First-principles data

ZnSnS2 [P-6m2, #187] was studied in rVV10, where its mean electron mass equals 0.63 m_e.
Within r2SCAN, ordered CaBr1.5Cl0.5 [Pm, #6] ([001] axis strained uniaxially by -1.2%) is found to have an energy relative to the unstrained cell of 0.289 meV/atom and a uniaxial stress, positive in tension of -0.238 GPa.
Within PBE, HfGe [Fm-3m, #225] is found to have a density of states within about 0.2 eV of the Fermi level of 0.264 states/eV per atom, a mean Fermi velocity of 4.753 10⁵ m/s, a shear modulus (Hill average) of 48.99 GPa, a Young's modulus (Hill average) of 128.6 GPa, an elastic constant C11 of 269.4 GPa and an elastic constant C12 of 37.17 GPa.
Within PBE+D3, cubic perovskite ZnRbF3 [Pm-3m, #221] (biaxially strained by +2% in the (110) plane) is found to have an energy relative to the unstrained cell of 4.319 meV/atom and a mean in-plane stress, positive in tension of 2.290 GPa.
LuOH [Fddd, #70] (at 9 GPa) was studied in HSE06, where its calculated smallest direct gap equals 3.784 eV.
Within LDA, ZnCd2Se2Te [Immm, #71] is found to have a volume of 22.0 Å³/atom.
Within PBE, TaTi2C2Si [P63mc, #186] (ε_biax = +2.25% in the (0001) plane, all other strains zero) is found to have a mean distance to the nearest neighbour of 2.263 Å, a shortest distance from Ti to its first shell of neighbours of 2.135 Å and a longest distance from Ti to its first shell of neighbours of 2.234 Å.
RuTiPb2O6 [Pmm2, #25] was studied in HSE06, where its net moment equals 0.20 μB/atom.
Sc2LaS4I [P4/mmm, #123] ([100] axis strained uniaxially by -1%) was studied in HSE03, where its calculated smallest direct gap equals 1.327 eV.
Within r2SCAN, PbHgS2 [I4/mcm] is found to have a volume of 23.0 Å³/atom.
Within PBE, ZnAuMn2 [P4/mmm, #123] is found to have a density of states within about 0.4 eV of the Fermi level of 0.598 states/eV per atom and a largest spin moment on one atom of 3.523 μB.
Sn2NF4Br [Pmmm] was studied in PET-MAD-S 1.6 (machine-learned potential), where its shear modulus (Hill average) equals 28.11 GPa and its Young's modulus (Hill average) equals 74.71 GPa.
Within PBE, Fe4TmB [P6/mmm, #191] is found to have a lattice constant a of 5.023 Å and a lattice constant c of 7.016 Å. In experiments on it, a = 5.023 Å (CeCo4B type, 298 K).
Within r2SCAN+rVV10, TaFeLaKO6 [P4mm, #99] (remark: not the ground state) is found to have a net moment of 0.47 μB/atom.
Within PBE, Cu2NbTi [Pmm2, #25] (at 8 GPa) is found to have a density of states within about 0.2 eV of the Fermi level of 0.698 states/eV per atom and a mean Fermi velocity of 3.937 10⁵ m/s.
ordered Mg0.5Zn0.5F2 [Cmmm, #65] ([010] axis strained uniaxially by +1.6%) was studied in LDA, where its longest distance from Mg to its first shell of neighbours equals 1.981 Å and its mean transverse strain equals -0.315 %.
Hf2NSe [Pmm2] was studied in PBE, where its energy of formation equals -1.08 eV/atom.
Ir2NiCu3 [P-3m1] was studied in MACE-MPA-0 (machine-learned potential), where its shear modulus (Hill average) equals 82.06 GPa, its Young's modulus (Hill average) equals 216.9 GPa, its elastic constant C11 equals 362.7 GPa, its elastic constant C12 equals 168.1 GPa, its elastic constant C13 equals 119.7 GPa and its elastic constant C33 equals 301.6 GPa.
Within PBE+D3, GaInNSb [P3m1, #156] (biaxially strained by +1% in the (0001) plane) is found to have a density of states within about 0.2 eV of the Fermi level of 0.200 states/eV per atom.
beta1-ZnNi was studied in PBE, where its volume equals 12.1 Å³/atom. Experimentally, ZnNi (P4/mmm) has a volume of 12.19 Å³/atom (diffraction).
TiGe3Si2N8 [Pm] was studied in PET-MAD-S 1.6 (machine-learned potential), where its bulk modulus equals 193 GPa.
ZrO2 [P42/nmc, #137] (biaxially strained by +1% in the (110) plane) was studied in HSE06@PBE, where its calculated smallest direct gap equals 6.129 eV. Experimentally, ZrO2 (tetragonal, P42/nmc) has a smallest direct gap of 5.87 eV (film, nanostructure, 5 nm layers in Al2O3 nanolaminate, Al2O3 absorption subtracted, optical transmission and reflection).
Within PBE, Al2PtIr [P4/mmm, #123] (biaxially strained by +2% in the (001) plane) is found to have a volume of 14.4 Å³/atom.
Bi2Se [I41/amd, #141] was studied in PBEsol, where its density of states within about 0.2 eV of the Fermi level equals 0.235 states/eV per atom.
Ge3Si [Cm] (+3% biaxial strain in the (001) plane) was studied in Tersoff (force field), where its energy relative to the unstrained cell equals 19.56 meV/atom and its mean in-plane stress, positive in tension equals 4.569 GPa.
Within EAM (force field), Al2CuPt [P2/m, #10] (biaxially strained by +3% in the (001) plane) (remark: doubtful: it relaxed to a cell whose proportions differ from the given one's by over 8%) is found to have a volume of 14.8 Å³/atom.
Within PBE+U, V2ErNa3O8 [P21/c, #14] is found to have an energy of formation of -2.70 eV/atom.
CsCl-type RbI was studied in PBE, where its density equals 3.906 g/cm³, its mean distance to the nearest neighbour equals 3.885 Å, its lattice constant a equals 4.486 Å and its mean distance from the Rb site to its 8 nearest neighbours equals 3.885 Å. Experimentally, RbI (cubic, Fm-3m) has a density of 3.55 g/cm³ (298 K).
Within r2SCAN, InAg [C2/m, #12] (biaxially strained by -1.2% in the (001) plane) is found to have a lattice constant a of 5.049 Å, a lattice constant b of 3.521 Å, a lattice constant c of 4.943 Å, a density of 8.948 g/cm³, a mean distance to the nearest neighbour of 2.871 Å and a shortest distance from Ag to its first shell of neighbours of 2.871 Å.
Within PBEsol, ReW [Cmmm, #65] (biaxially strained by +2% in the (100) plane) is found to have a density of states within about 0.2 eV of the Fermi level of 0.859 states/eV per atom, a mean Fermi velocity of 6.638 10⁵ m/s, an energy relative to the unstrained cell of 16.91 meV/atom and a mean in-plane stress, positive in tension of 8.388 GPa.
Within LDA, ordered W0.5Mo0.5SSe [Pm, #6] is found to have a hole mass (harmonic mean over directions) of 0.759 m_e.
Within r2SCAN, Ge5Si3 [Pmm2] (+0.75% uniaxial strain along [100]) is found to have a lattice constant a of 3.974 Å, a lattice constant b of 7.890 Å, a lattice constant c of 5.551 Å, a density of 4.269 g/cm³, a mean distance to the nearest neighbour of 2.406 Å and a shortest distance from Ge to its first shell of neighbours of 2.397 Å.